{"compound": "IrCuAl2", "space_group": "Cmme", "system": "-2.4% uniaxial strain along [010], other dimensions held", "method": "HSE06 hybrid DFT", "calculated band gap [eV]": 0.00}
{"compound": "BaLa2MnS5", "space_group": "I4/mcm", "system": "spins ferromagnetic", "method": "SOGGA", "magnetic moment [μB per atom]": 0.56}
{"compound": "SrNb2O6", "space_group": "P-31m", "method": "SevenNet-l3i5+D3(BJ) (machine-learned potential)", "volume [Å³ per atom]": 14.6, "measured": "SrNb2O6 (P21/c): volume 13.18 Å³/atom (diffraction)"}
{"compound": "CeIrCoSi2", "space_group": "I-4m2", "method": "r2SCAN meta-GGA", "remark": "doubtful", "density of states within about 0.2 eV of the Fermi level [states/eV per atom]": 0.917}
{"compound": "ordered Ga0.5Al0.5Te0.375Se0.125S0.5", "space_group": "P3m1", "method": "DFT-LDA", "remark": "doubtful", "hole mass (harmonic mean over directions) [m_e]": 0.254}
{"compound": "CH2ClI", "space_group": "Pna21", "system": "at 4 GPa", "method": "r2SCAN+D4", "electron effective mass [electron masses]": 1.12}
{"compound": "CH3N3O2Se", "space_group": "P-1", "method": "HSE06+D3", "calculated smallest direct gap [eV]": 5.204}
{"compound": "TiRhCoGe", "space_group": "R3m", "method": "DFT (PBEsol)", "remark": "doubtful: the gap is so narrow that the bands may be inverted", "electron effective mass [electron masses]": 0.61}
{"compound": "Ni12AlAgCu2", "space_group": "P-1", "system": "+1.5% biaxial strain in the (010) plane", "method": "EAM (force field)", "volume [Å³ per atom]": 11.9}
{"compound": "Ca4TiSiO8", "space_group": "Cmmm", "method": "HSE06 hybrid DFT", "volume [Å³ per atom]": 11.4}
{"compound": "MoRu6Co", "space_group": "Cmm2", "method": "DFT (PBEsol)", "formation energy [eV per atom]": 0.03}
{"compound": "MnNi5Al4", "space_group": "P4/mmm", "method": "DFT-LDA", "magnetic moment [μB per atom]": 0.41}